DFT results

At the DFT-r2SCAN level, orthorhombic lanthanum platinum tin phosphide (LaPt2SnP) in Cmme (remark: doubtful: the average over energy may be far from the value at the Fermi level itself, and can even change the other way) shows a density of states within about 0.4 eV of the Fermi level of 0.455 states/eV per atom.

According to DFT-HSE06, tetragonal Fe3CoNi intermetallic in P4mm (remark: doubtful: it includes the strain energy of another functional's geometry) has a formation energy of -0.01 eV/atom.

According to DFT-HSE06, a neutral Ga vacancy (next to 2 Ga and 10 V) in V5Ga3 in I-4m2 (32-atom cell, V-rich) (remark: doubtful: it includes the strain energy of another functional's geometry) has a formation energy of 2.45 eV.

At the DFT-PBEsol level, CaPbS2 in P4/mmm shows a volume of 24.3 Å³/atom.

At the DFT-r2SCAN level, cubic SnGe4SiN8 in F-43m shows a calculated widest gap near the Fermi level of 2.528 eV and a calculated gap between filled and empty levels of 2.528 eV.

At the SOGGA level, the (010) surface of monoclinic sodium manganese oxide (NaMn3O6) in C2/m (12.6-Å-thick slab) shows a work function of 4.49 eV.

According to DFT-r2SCAN, the (001) surface of orthorhombic Sc6Ru5Sn intermetallic in Immm (6.8-Å-thick slab) has a work function of 4.06 eV.

At the MACE-MPA-0+D3(BJ) (machine-learned potential) level, monoclinic ordered MoSe1.8Te0.2 in Cm shows a lowest optical phonon at the zone centre (negative if imaginary) of 49.18 cm⁻¹.

At the DFT-PBEsol level, a neutral V_Ni center in orthorhombic YNiCu intermetallic in Pmma (24-atom host supercell) shows a density of states within about 0.4 eV of the Fermi level of 0.659 states/eV per atom.

According to optPBE-vdW, a neutral P_Ga center in triclinic GaPOS3 in P1 (supercell size: 36 atoms, reference: pure elements) (remark: doubtful: it includes the strain energy of another functional's geometry) has a formation energy of 2.85 eV.

According to DFT-PBEsol, a Ta_Ti center in cubic TiNi2Sn intermetallic in Fm-3m (on 1 of 8 sublattice sites) has a substitution energy of 0.91 eV.

According to HISS, the (010) surface of monoclinic tungsten aluminum oxide (WAlO4) in P2_1/c (9.0-Å-thick slab) (remark: doubtful) has an electron affinity of 4.95 eV.

According to DFT-r2SCAN, Be substituting for Pd in Pd3In in Pm-3m (1 in 24) has a mean distance from the doped site to its 12 nearest neighbours of 2.753 Å and a change in volume per atom of -0.868 %.

At the HSE12 level, monoclinic La4N2O3(010) in C2/m (7.3-Å-thick slab) shows a calculated band gap of 2.55 eV.

At the DFT-HSE06 level, the (10-10) surface of trigonal AuCu2Sn3 intermetallic in P-3m1 (3.6-Å-thick slab) shows a density of states within about 0.2 eV of the Fermi level of 0.399 states/eV per atom.

According to vdW-DF3-opt1, orthorhombic AlAsO4 in Cmmm has a volume of 9.2 Å³/atom. When AlAsO4 (P3121) is measured, the volume is 13.68 Å³/atom (diffraction).